DFT results

C5SnN8 (I-4), at 9 GPa by GGA-PBEsol => mean atomic volume 8.2 Å3/atom
rhombohedral Cs2CdSe2O6 (R-3m, rhombohedral) by GGA-PBEsol => mean atomic volume 18.4 Å3/atom [measured: volume 18.52 Å³/atom (298 K, diffraction)]
VTaNb2N4 (P-6m2), P-6m2 order with 9% unlike pairs by GGA-PBEsol => mean atomic volume 10.1 Å3/atom
NiPdSi2 (Pmn21) by PET-OMat-S (machine-learned potential) => mean atomic volume 13.6 Å3/atom
hexagonal ordered W0.5Mo0.5N (P63/mmc, hexagonal), +1.6% biaxial strain in the (0001) plane by PET-MAD-S 1.6 (machine-learned potential) => mean atomic volume 10.2 Å3/atom
monoclinic InAlGa2As2P2 (Pm, monoclinic) by LDA => mean atomic volume 22.2 Å3/atom
1T-HfSe2 (P-3m1) by optB88-vdW => mean atomic volume 25.7 Å3/atom
trigonal In5BN6 (P3m1, trigonal) by PET-OMAD-S (machine-learned potential) => mean atomic volume 14.0 Å3/atom
rhombohedral PbSnSSe (R3m, rhombohedral) by PET-OMAD-S (machine-learned potential) => mean atomic volume 26.0 Å3/atom
orthorhombic barium strontium ruthenium oxide BaSrRu2O6 (Imm2, orthorhombic), -0.8% biaxial strain in the (001) plane by GGA-PBE => mean atomic volume 12.8 Å3/atom
orthorhombic hafnium niobium titanium oxide HfNbTi2O8 (Cmmm, orthorhombic) by GGA-PBEsol => mean atomic volume 11.2 Å3/atom
trigonal NbSnS3Se (P3m1, trigonal) by PBE+D3(BJ) => mean atomic volume 21.0 Å3/atom
PdBi2MnO6 (C2/c) by PBE+U => mean atomic volume 13.3 Å3/atom
cubic Sb (Im-3m, cubic) by PBE+D3(BJ) => mean atomic volume 25.9 Å3/atom [measured: Sb (R-3m): volume 29.99 Å³/atom (78 K, diffraction)]
1T-SnSe2 (P-3m1) by SevenNet-l3i5+D3(BJ) (machine-learned potential) => mean atomic volume 26.2 Å3/atom [measured: volume 25.64 Å³/atom (diffraction)]
hexagonal Ag-Cu-Al compound Ag4CuAl5 (P-6m2, hexagonal), at 3 GPa by GGA-PBEsol => mean atomic volume 15.3 Å3/atom
monoclinic lithium tantalum oxide Li5TaO5 (C2/m, monoclinic) by GGA-PBEsol => mean atomic volume 9.6 Å3/atom
KMgLaH6 (P3m1) by GGA-PBEsol => mean atomic volume 11.3 Å3/atom
tetragonal potassium sodium scandium fluoride K2NaScF6 (P4/mmm, tetragonal), P4/mmm order with 33% unlike pairs by GGA-PBE => mean atomic volume 16.4 Å3/atom [measured: K2NaScF6 (Fm-3m): volume 15.20 Å³/atom (diffraction)]
rhombohedral ordered Sc0.5Al0.5N (R-3m, rhombohedral) by vdW-DF-cx => mean atomic volume 9.9 Å3/atom
NbZr2O6 (I4/mmm), +3.6% biaxial strain in the (110) plane by PET-OMat-S (machine-learned potential) => mean atomic volume 11.7 Å3/atom
trigonal Al2NP (P3m1, trigonal) by GGA-PBEsol => mean atomic volume 14.9 Å3/atom
Ge2SiC (P-6m2) by optB86b-vdW => mean atomic volume 21.5 Å3/atom
SiSn (P63mc) by LDA => mean atomic volume 25.9 Å3/atom
tetragonal PbTiO2S (P4/mmm, tetragonal) by RPBE => mean atomic volume 16.2 Å3/atom
tetragonal lanthanum nickel germanide LaNi2Ge2 (I4/mmm, tetragonal), +1% uniaxial strain along [001] by LDA => mean atomic volume 16.6 Å3/atom
tetragonal Mn-Fe-Co compound Mn2FeCo (P4mm, tetragonal), -0.75% biaxial strain in the (110) plane by MEAM (force field) => mean atomic volume 11.7 Å3/atom
YAgTi2O6 (Pmn21) by SevenNet-0 (machine-learned potential) => mean atomic volume 11.6 Å3/atom
beta1-Cu3Al (Fm-3m, cubic) by LAK => mean atomic volume 12.6 Å3/atom
WSeO6 (Pmma) by PET-OMat-S (machine-learned potential) (remark: doubtful: it relaxed to a cell whose proportions differ from the given one's by over 8%) => mean atomic volume 13.8 Å3/atom
cubic iron lead tantalum oxide FePb2TaO6 (Fm-3m, cubic), +1% biaxial strain in the (111) plane by GGA-PBEsol => mean atomic volume 12.8 Å3/atom
PbHg4SeTe4 (R3m) by GGA-PBEsol => mean atomic volume 35.5 Å3/atom